{"compound": "ordered Ag₂Se₀.₂₅S₀.₇₅", "space_group": "Pm3̄m, #221", "method": "PBE", "bulk modulus B_0 [GPa]": 63}
{"compound": "β-Sn₃N₄", "method": "PET-OMAD-S (machine-learned potential)", "softest optical mode frequency at q = 0 (negative if unstable) [cm-1]": -267.3}
{"compound": "AlNbO₄", "space_group": "P2₁, #4", "method": "PBEsol", "remark": "doubtful", "conduction-band effective mass [m_0]": 2.52}
{"compound": "TlBi", "space_group": "P4/mmm", "method": "PBE+D3", "electronic density of states near the Fermi level (within about 0.4 eV) [states/eV per atom]": 0.518, "maximum phonon frequency at Γ (simulation cell) [cm-1]": 69.24}
{"compound": "TiTaC₂", "space_group": "P4/mmm, #123", "method": "PBEsol", "formation energy [eV/atom]": -0.87}
{"compound": "MoSSe", "system": "2D form", "method": "HSE06@PBE", "theoretical E_g (direct) [eV]": 2.114}
{"compound": "α-Sr₂CrO₄", "space_group": "I4/mmm, #139", "method": "revPBE", "magnetization M [μB/atom]": 0.29}
{"compound": "ordered Cd₀.₅Zn₀.₅Se", "space_group": "P3m1, #156", "method": "PBEsol", "theoretical band gap [eV]": 0.64, "experimental value": "Cd0.5Zn0.5Se (alloy, F-43m): band gap 2.1 eV (experimental value quoted from Adachi's 2009 compilation)"}